* KNa9In2O8 (Pnma), (010) surface: r2SCAN ionization energy 3.4 eV
* Ta<sub>2</sub>Sc<sub>5</sub>B<sub>12</sub> (Immm): r2SCAN shear modulus 197 GPa, Young's modulus 443 GPa
* ScSeS (P-1): derived from AMSET without the carriers' screening of phonons (r2SCAN's bands fitted to HSE06's, with spin-orbit coupling), and from the phonons' Boltzmann equation (r2SCAN) peak figure of merit with electrons at 600 K for the lattice scaled from 300 K 0.65
* Nd2Zn6PbGe2 (Amm2), (011) surface: r2SCAN surface energy 0.9 J/m2
* NiNb8PTe8 (P21212): r2SCAN+rVV10 density 6.60 g/cm³, energy above competing phases -17 meV/atom, cohesive energy 5.23 eV/atom, states at Fermi level 0.51 per eV per atom
* CuLa<sub>2</sub>SbS<sub>5</sub> (Pnma): r2SCAN+rVV10 bulk modulus 66 GPa
* AlAg<sub>2</sub>BSe<sub>4</sub> (I-4): r2SCAN largest longitudinal piezoelectric stress coefficient 0.32 C/m², largest transverse coefficient e31,f of a clamped film 0.55 C/m², hydrostatic piezoelectric coefficient 0.0 pC/N
* SrCaCoN2 (C2/m): r2SCAN shear modulus 26 GPa, Young's modulus 67 GPa
* Be<sub>2</sub>Ni<sub>3</sub>Si<sub>2</sub> (R-3m): r2SCAN volume 10 Å³/atom
* Ba3WC3 (P63): r2SCAN formation energy 0.4 eV/atom
* Bi<sub>4</sub>Hf<sub>3</sub>CsSb (P6/mmm), spin-orbit: if heavy: Ziman's formula (on r2SCAN's electron-phonon coupling, with PBEsol's spin-orbit correction) rise of the phonon-limited resistivity with temperature at 300 K in r2SCAN, with any correction for spin-orbit coupling 0.342 % per K
* HgCu<sub>2</sub>SiTe<sub>4</sub> (I-4), (001) slab: r2SCAN (remark: may be polar) surface energy 0.4 J/m2
* LuTe<sub>2</sub> (C2/m): r2SCAN volume 34 Å³/atom
* PaUTi (P63/mmc): r2SCAN formation energy 0.0 eV/atom
* Rh<sub>8</sub>Ni<sub>3</sub> (C2/m), (111) slab: r2SCAN surface energy 2.5 J/m2
* WTc (P42/mmc), (211) surface: r2SCAN surface energy 3.2 J/m2
* Ti<sub>8</sub>C<sub>5</sub> (R-3m): r2SCAN shear modulus 123 GPa, Young's modulus 301 GPa
* yttrium dibromide (I4/mmm): r2SCAN+rVV10 formation energy -1.8 eV/atom
* dimolybdenum nitride (Cmcm): r2SCAN volume 12 Å³/atom; vs experiment: Mo2N (I41/amd): volume 11.76 Å³/atom (diffraction)
* (NO2)W2F13 (P-1): r2SCAN+rVV10 volume 13 Å³/atom
* W<sub>2</sub>Sr<sub>3</sub>O<sub>9</sub> (C2): r2SCANh volume 13 Å³/atom
* PF3 (I-43d): HSE06+D3 volume 19 Å³/atom
* Cs3MnO4 (Pnma): r2SCAN+U formation energy -1.8 eV/atom
* SnGaInCdP<sub>4</sub> (I-4): HSE06+D3 formation energy -0.3 eV/atom